Task: estimate the DFT (PBEsol) result for Ga2AlF9 [P-3m1, No. 164].
Answer: ⟨ε_∞⟩ 2.064, long-wavelength refractive index n_∞ averaged over polarisation directions 1.437 and extraordinary minus ordinary refractive index 0.000

Task: estimate the DFT (PBE) result for IrCoGeSi [P21].
Answer: smallest interatomic separation 2.327 angstrom

Task: estimate the PET-MAD-S 1.6 (machine-learned potential) result for Ta2O5 [Pmmn].
Answer: volume 13.8 Å3/atom
Experiment gives Ta2O5 (Pmmm) a volume of 12.73 Å³/atom (diffraction).

Task: estimate the rVV10 result for a 2D slab of SnGeBr2I2 [P2/m, No. 10] (1 monolayer).
Answer: theoretical bandgap 1.64 eV

Q: What does PET-MAD-S 1.6 (machine-learned potential) give for VGaBa2O6 [Fm-3m, No. 225]?
A: The VRH shear modulus G is 104.6 GPa, the E_Hill is 260.3 GPa, the C11 is 265.2 GPa, the C12 is 122.1 GPa and the C44 is 134.9 GPa.

Task: estimate the DFT (PBE) result for germanium incorporated on the indium sublattice (Ge_In) in AlInAsSb [P3m1, No. 156] (sublattice concentration 1/9) (remark: doubtful: it includes the strain energy of another functional's geometry).
Answer: energy of substitution 0.92 eV

Task: estimate the DFT (PBEsol) result for HfSrSb6 [P4/mmm, No. 123].
Answer: formation enthalpy -0.24 eV/atom

Task: estimate the PW91 result for the (100) surface of InGa2N3 [Cmc21] (10.0 Å film).
Answer: conduction band minimum below the vacuum level 4.82 eV